Calculated properties

Calculations on cubic YLu3Ni4Sb4 (P-43m) with PET-OMat-S (machine-learned potential) yield a GH of 63.90 GPa, a Young's modulus (Voigt–Reuss–Hill average) of 155.5 GPa, a maximum zone-centre vibrational frequency of the computational cell of 209.4 1/cm, a ΔH_mix relative to LuNiSb (F-43m) and YNiSb (F-43m) of 1.413 meV per atom, a Poisson's ratio (Voigt–Reuss–Hill average) of 0.216 and a polycrystalline longitudinal sound velocity of 4.442 km/s.
Calculations on a neutral hafnium vacancy (V_{Hf}) in rhombohedral Hf2ZrSe6 (R-3) (calculated in a cell of 36 atoms) with HSE03 yield a cell spin magnetic moment of 2 μ_B and a maximum local spin moment of 0.081 μ_B.
Calculations on the (100) surface plane of tetragonal ZrTiO4 (I-4m2) (7.8-Å-thick slab) with LDA (remark: doubtful: it includes the strain energy of another functional's geometry) yield a specific surface energy of 0.9 J/m2.
With GGA-PBE, we obtain for hafnium on the zirconium site (Hf_{Zr}) (site 2 of 2) in tetragonal Zr2GeSiO8 (I-4) (1 out of 4) (remark: doubtful) a c lattice constant of 10.63 Å and a lattice volume change on a per-atom basis of -0.165 %.
With GGA-PBEsol, we obtain for a neutral hydrogen interstitial defect (H_{i}) in rock salt CsF (Fm-3m) (32-atom simulation cell, F-rich chemical potentials) (remark: doubtful: the cell's symmetry or starting geometry may have kept it from a lower structure) an E_form of 3.0 eV.
Calculations on monoclinic BaCaLiMgZn2 (Pm) with SevenNet-0 (machine-learned potential) yield a bulk modulus B of 24 GPa.
With LDA, we obtain for a sheet of TiSn2S4Se2 (C2/m) (1 layer) a density of states N(E) averaged over approximately EF ± 0.2 eV of 0.186 states/eV per atom.
With MACE-MPA-0 (machine-learned potential), we obtain for monoclinic Sc3In2N5 (C2/m) a ΔEf of -1.0 eV atom⁻¹.
Calculations on silicon on the boron site (Si_{B}) (site 6 of 8) in monoclinic B8N7P (Pm) (with 12.5% silicon) with revPBE yield a density of states N(E) averaged over approximately EF ± 0.4 eV of 0.087 states/eV per atom.
Calculations on a neutral potassium-on-indium antisite defect (K_{In}) in tetragonal KInTe2 (I4/mcm) (32-atom supercell, referenced to the pure elements) with r²SCAN yield an E_form of 1.5 eV.
With PBE+D4, we obtain for monoclinic BiSb3S4Br4 (Pm) a harmonic mean of the directional hole effective masses of 0.754 m0.
Calculations on an atomically thin sheet of monoclinic HfTiS6 (Pm) (thickness 1 layer) with LDA (remark: doubtful) yield an electron affinity of 5.6 eV.
With r²SCAN, we obtain for the (001) surface plane of monoclinic Co3NiSi4 (P2_1) (8.9-Å-thick slab) a calculated energy band gap of 0.0 eV.
Calculations on hexagonal-diamond Ge (P63/mmc) with SevenNet-l3i5+D3(BJ) (machine-learned potential) yield a cell volume per atom of 23 Å³/atom. As measured, Ge (Fd-3m) has a volume of 22.64 Å³/atom (298 K, diffraction).
With GGA-PBEsol, we obtain for the (100) surface plane of orthorhombic Sr2Pt2Cd (Immm) (9.1-Å-thick slab) a specific surface energy of 0.8 J/m2.
Calculations on cubic Al4As3P (P-43m) with LAK yield a ΔEf of -0.6 eV atom⁻¹.
With r²SCAN, we obtain for tetragonal BaCa3F4Cl4 (I4mm) (remark: doubtful) a harmonic mean of the directional hole effective masses of 1.745 m0.
Calculations on the (010) surface plane of monoclinic SrCa3O4 (C2/m) (5.2-Å-thick slab) with HSE06@PBE yield an E_vac − E_VBM of 4.4 eV.
Calculations on the (010) surface of PtPdTe4 (C2/m) (6.1 Å film) with LDA (remark: doubtful) yield a density of states N(E) averaged over approximately EF ± 0.2 eV of 0.395 states/eV per atom.
With GGA-PBE, we obtain for the (100) surface plane of tetragonal ScAuGe (P4/nmm) (4.8-Å-thick slab) a work function φ of 3.9 eV.
With MACE-MPA-0 (machine-learned potential), we obtain for cubic InN a bulk modulus B of 112 GPa. When InN (wurtzite, P63mc) is measured, the bulk modulus is 139 GPa (from measured elastic constants).
With GGA-PBEsol, we obtain for SnGeSi (Ima2) a density of states N(E) averaged over approximately EF ± 0.2 eV of 0.095 states/eV per atom.
Calculations on V substituting for Zr in ZrNbCN (P4/mmm) (25% V) with r²SCAN yield a density of states N(E) averaged over approximately EF ± 0.4 eV of 0.378 states/eV per atom and a spin polarisation of the electronic states near the Fermi level of 6.85 %.
With CHGNet 0.3.0 (machine-learned potential), we obtain for corundum-type In2O3 (R-3c) a cell volume per atom of 13 Å³/atom. Measurements on it find a volume of 12.61 Å³/atom (diffraction).
Calculations on ZnCd3Sn2O8 (Pm) with GGA-PBEsol (remark: doubtful: the cell and its end members may not have kept one structure) yield a ΔH_mix relative to Cd2SnO4 (Pbam) and Zn2SnO4 (Pbam) of 27.47 meV per atom.
Calculations on a (110) slab of BP (thickness ≈ 10 Å, Sb substituted for the outermost P) with GGA-PBEsol yield a density of states N(E) averaged over approximately EF ± 0.2 eV of 0.190 states/eV per atom.
Calculations on Ru substituting for Ta in TaNbO5 (Pmc21) (1 in 4) with GGA-PBEsol yield a cell spin magnetic moment of 1.002 μ_B and a maximum local spin moment of 0.572 μ_B.
Calculations on the (010) surface plane of monoclinic Ge5STe4 (Cm) (4.1-Å-thick slab) with HSE06@PBE yield an E_vac − E_VBM of 4.7 eV.
Calculations on Ti3V2Si3 (P63/mcm) with GGA-PBE (remark: doubtful: the average over energy may be far from the value at the Fermi level itself, and can even change the other way) yield a density of states N(E) averaged over approximately EF ± 0.4 eV of 0.704 states/eV per atom.
Calculations on the (11-20) surface of LiNbO3-type ZnGeO3 (R3c) (5.0 Å film) with PBEsol+D3 yield an electron affinity of 5.2 eV.
Calculations on the (010) surface of SnSiO4 (Cmmm) (9.7 Å film) with PBE0@PBE yield a calculated minimum vertical band gap of 3.896 eV.
Calculations on the (010) surface of MgZnO2 (Pmc21) (11.2 Å film) with r²SCAN yield an E_vac − E_VBM of 5.2 eV.